Computed values

Crystal	Symmetry	System	Method	Remark	Bulk modulus [GPa]	lab value
quartz-type gallium orthoarsenate	-	-	r2SCAN, Reuss's bound, as under hydrostatic pressure	-	36	-
HgIn2Te4	I-42m	-	B3LYP	-	21	bulk modulus 29.9 GPa (defect stannite, single crystal, ultrasonic pulse superposition)
cubic perovskite TlMnCl3	Pm-3m	-	r2SCAN+D4	-	40	-
delafossite PdCrO2	-	-	PBE+U, Reuss's bound, as under hydrostatic pressure	-	157	-
BN	F-43m	-	revPBE+D3	-	382	bulk modulus 369 GPa (cubic)
uraninite (urania)	-	-	r2SCAN0	-	221	bulk modulus 207 GPa (uraninite, isothermal, static compression)
L12 scandium trialuminide	Pm-3m	-	BEEF-vdW	-	90	bulk modulus 99 GPa (L1_2, 298 K)
gadolinium hexaboride (GdB6)	Pm-3m	-	LAK	-	179	bulk modulus 190 GPa (single crystal, 298 K, X-ray compression)
gadolinium gallium garnet (Gd3Ga5O12)	Ia-3d	-	vdW-DF2	-	137	bulk modulus 169 GPa (X-ray diffraction in a diamond-anvil cell to 10.2 GPa)
rhombohedral perovskite praseodymium aluminate	-	-	BEEF-vdW	-	184	-
PbBrF	P4/nmm	-	optB86b-vdW	-	46	-
zinc-blende InP	F-43m	-	DFT (r2SCAN)	-	67	bulk modulus 71 GPa (from measured elastic constants)
rock-salt barium selenide	Fm-3m	on the r2SCAN+rVV10 structure	AFQMC, under hydrostatic pressure	in a supercell of 8 atoms, carried to the infinite crystal by the RPA	41	bulk modulus 43.4 GPa
o-Fe7C3	Pnma	-	revPBE	-	227	Fe7C3 (hexagonal, ferromagnetic, P63mc): bulk modulus 201 GPa (300 K, powder XRD in diamond-anvil cell and multi-anvil press)
cubic Laves phase lanthanum dialuminide	Fd-3m	-	r2SCAN, Reuss's bound at 300 K	-	67	bulk modulus 69 GPa
Ca3Al2Si3O12	Ia-3d	-	SCAN	-	174	bulk modulus 168.4 GPa (grossular, garnet, single crystal, 298 K, adiabatic, 99 mol% grossular)
fluorite-type AuIn2	-	-	PET-MAD, Reuss's bound at 300 K, on a structure that the potential relaxed and DFT didn't	-	57	-
zircon-type holmium orthophosphate	-	-	HSE06, Reuss's bound, as under hydrostatic pressure	-	146	bulk modulus 152 GPa (zircon, single crystal, 300 K, high-pressure single-crystal XRD)
layered LCO	R-3m	-	r2SCAN+U, Reuss's bound, as under hydrostatic pressure	-	158	bulk modulus 141 GPa (layered rhombohedral (O3), powder, 300 K, high-pressure synchrotron XRD)
galena (lead(II) sulfide)	-	-	HSE06+D3	-	64	bulk modulus 62 GPa (cubic, 293 K, polycrystal average from single-crystal data)
dhcp La	P63/mmc	-	LAK	-	24	bulk modulus 24.3 GPa (298 K, isothermal)
cubic cadmium sulphide	F-43m	-	revTPSS	-	55	CdS (P63mc): bulk modulus 60.7 GPa
MgAl2O4 spinel	Fd-3m	-	DFT-PBE	-	181	bulk modulus 203.1 GPa (spinel, isotropic polycrystalline average)
cubic gallium(III) arsenide	-	-	hybrid DFT (HSE06)	-	72	bulk modulus 75 GPa (cubic)